| Compound | Symmetry | Functional | Result | experiment |
|---|---|---|---|---|
| MgGeN2 | P3m1 | DFT (LDA) | elastic constant C33 283.8 GPa; elastic constant C44 52.85 GPa; Poisson's ratio (Hill average) 0.281; longitudinal speed of sound in a polycrystal 7.308 km/s; transverse speed of sound in a polycrystal 4.035 km/s; elastic Debye temperature 586.3 K | - |
| Zr2SSe3 | P3m1 | PBE+D3(BJ) | elastic constant C33 47.97 GPa; elastic constant C44 14.26 GPa | - |
| CSi7 | I-42m | GFN1-xTB (tight binding) | elastic constant C33 158.3 GPa; elastic constant C44 71.89 GPa; Poisson's ratio (Hill average) 0.278; Vickers hardness (empirical estimate) 8.523 GPa; longitudinal speed of sound in a polycrystal 8.908 km/s; transverse speed of sound in a polycrystal 4.941 km/s | - |
| h-BN | P63/mmc | DFT (LDA) | elastic constant C33 29.63 GPa; elastic constant C44 4.33 GPa; Poisson's ratio (Hill average) 0.221 | C33 = 32.4 GPa (hexagonal), C44 = 7.7 GPa (hexagonal layered, inelastic x-ray scattering), Poisson's ratio = 0.3 (hexagonal (h-BN)) |
| LiYSeTe | P3m1 | DFT-PBEsol | elastic constant C33 73.40 GPa; elastic constant C44 19.10 GPa; Poisson's ratio (Hill average) 0.245; longitudinal speed of sound in a polycrystal 3.802 km/s; transverse speed of sound in a polycrystal 2.208 km/s; elastic Debye temperature 249.0 K | - |
| In2SeS | P-6m2 | PBE+D3(BJ) | elastic constant C33 35.99 GPa; elastic constant C44 10.36 GPa | - |
| MoSSe | P-3m1 | DFT (LDA) | elastic constant C33 39.80 GPa; elastic constant C44 12.12 GPa; Poisson's ratio (Hill average) 0.246 | - |
| wurtzite ZnS | P63mc | DFT (LDA) | elastic constant C33 164.7 GPa; elastic constant C44 30.56 GPa | C33 = 138 GPa (single crystal, ultrasonic), C44 = 28.6 GPa |
| MoSeTe | P-6m2 | rev-vdW-DF2 | elastic constant C33 49.48 GPa; elastic constant C44 18.70 GPa | - |
| GeSSe | P3m1 | DFT (LDA) | elastic constant C33 36.35 GPa; elastic constant C44 14.36 GPa | - |
| Pb2Si3Ge5 | I-4m2 | rev-vdW-DF2 | elastic constant C33 81.68 GPa; elastic constant C44 36.53 GPa; Poisson's ratio (Hill average) 0.251; longitudinal speed of sound in a polycrystal 4.128 km/s; transverse speed of sound in a polycrystal 2.379 km/s; elastic Debye temperature 264.8 K | - |
| anatase HfO2 | - | DFT-PBEsol | elastic constant C33 227.9 GPa; elastic constant C44 25.74 GPa; Poisson's ratio (Hill average) 0.386; longitudinal speed of sound in a polycrystal 5.566 km/s; transverse speed of sound in a polycrystal 2.397 km/s; elastic Debye temperature 334.5 K | HfO2 (P21/c): Debye temperature = 484 K (polycrystal, from elastic constants, from sonic-resonance elastic moduli); HfO2 (phase not stated): Poisson's ratio = 0.25 (bulk value) |